According to r2SCAN+rVV10, Lu1 Re1 Zn1 Zr1 (No. 99) has a calculated band gap E_g of 0.0 eV.

At the PBE0 level, antifluorite Li2O shows a calculated band gap E_g of 7.4 eV. In the lab, it shows a band gap of 8.0 eV.

At the HSE06 level, As1 Cs2 Li1 O4 (No. 36) shows a calculated band gap E_g of 5.8 eV.

According to r²SCAN, CaLa2Si2Te2 (P-3m1) has a calculated band gap E_g of 0.0 eV.

According to HSE06, Ba2NiTiO5 (P4/mmm) has a calculated band gap E_g of 3.2 eV.

According to vdW-DF-cx, Be1 C2 Si1 Th1 (No. 156) has a calculated band gap E_g of 0.0 eV.

According to PBEsol, Ba2 La1 O6 Sb1 (No. 148) has a calculated band gap E_g of 4.1 eV.

According to DD-RSH-CAM with spin-orbit coupling, valentinite (Sb2O3) has a calculated band gap E_g of 3.8 eV. When it is measured, the optical gap is 3.32 eV (taking the transition as direct, at an unstated temperature, by diffuse reflectance, on a powder).